First-principles data

1. InGeBiS (P3m1): PET-OMAD-S+D3(BJ) (machine-learned potential) lowest optical phonon at the zone centre (negative if imaginary) 41.82 cm⁻¹
2. MnZn2CoSe4 (P-42m): revTPSS calculated band gap 0.00 eV
3. SrAlGaPo4 (I222): AK13 electron effective mass 0.28 m_e
4. BaMg6Al2 (P4/mmm): PBEsol formation energy -0.08 eV/atom
5. MoPt2Au (P4/mmm): EAM (force field) lowest optical phonon at the zone centre (negative if imaginary) 65.39 cm⁻¹
6. HfCu2Al (P6_3/mmc), on the lattice of TiCu2Al: r²SCAN resistivity at 300 K 17.8 μΩ cm
7. La3CoAl3Si2 (P-62m): LAK volume 22.2 Å³/atom
8. WGa2 (Cmcm): MS-B86bl formation energy 0.03 eV/atom
9. LaCoIrGe2 (I-4m2): r²SCAN lowest optical phonon at the zone centre (negative if imaginary) 112.0 cm⁻¹
10. CdMgZnSSe2 (Cc), -0.75% uniaxial strain along [010]: r2SCAN+SOC calculated smallest direct gap 2.103 eV
11. L21 Ru2MnGa: r²SCAN (remark: not the ground state; without LO-TO splitting) highest zone-center phonon 255 cm-1
12. Nb3CN2 (I4/mmm): r²SCAN calculated band gap 0.00 eV
13. HgBe3S2Se2 (Pmm2), -0.8% biaxial strain in the (001) plane: LAK volume 18.7 Å³/atom
14. RaBe2AsP (Cmcm): LDA (remark: doubtful: the gap is so narrow that the bands may be inverted) hole mass (harmonic mean over directions) 0.177 m_e
15. LaV2Si2C (P4/mmm), on the lattice of LaMo2Si2C: HSE06 density of states within about 0.2 eV of the Fermi level 0.491 states/eV per atom
16. MgRuGa (Pmmm): MACE-MPA-0 (machine-learned potential) formation energy -0.23 eV/atom
17. SrPt2ZnGa (I-4m2): LDA volume 18.9 Å³/atom
18. W3Se4Te2 (P-3m1): LDA density of states within about 0.2 eV of the Fermi level 0.314 states/eV per atom
19. CaAuAg (Imm2): r²SCAN density of states within about 0.2 eV of the Fermi level 0.327 states/eV per atom
20. Cs2AgRhCl6 (Fm-3m): vdW-DF-C09 volume 25.3 Å³/atom
21. TaNi2Al (Fm-3m), on the lattice of HfNi2Al: LDA calculated band gap 0.00 eV [experiment: unstrained TaNi2Al (Heusler, Fm-3m): band gap 0 eV (a metal, no gap)]
22. Sn2CN4 (Aea2), +1.2% uniaxial strain along [001]: DD-RSH-CAM calculated band gap 3.84 eV
23. Sc4As3S (Cmmm): r2SCAN+SOC formation energy -1.78 eV/atom
24. HfNb5 (Cmmm): HSE06 bulk modulus 159 GPa
25. HfCo3B (Pm-3m): HSE06 volume 11.0 Å³/atom
26. Sc5InN6 (Pmmm): PBEsol formation energy -1.69 eV/atom
27. InGaAlSb3 (Cc): MACE-MPA-0 (machine-learned potential) volume 31.7 Å³/atom
28. Sc2InN3 (Immm), at 15 GPa: r²SCAN (remark: without LO-TO splitting) highest zone-center phonon 608 cm-1
29. LuSbSe (I4/mmm): HSE06 (remark: without LO-TO splitting) highest zone-center phonon 170 cm-1
30. CoAlGe (P4/nmm), +1% biaxial strain in the (110) plane: HSE06 magnetic moment 0.26 μB/atom
31. Mg4SnSe5 (Immm): Hartree-Fock volume 23.7 Å³/atom
32. monoclinic lanthanum niobate: LDA calculated smallest direct gap 3.851 eV [experiment: optical gap 4.35 eV (from a fit that allows for excitons, at an unstated temperature, by diffuse reflectance, on a powder)]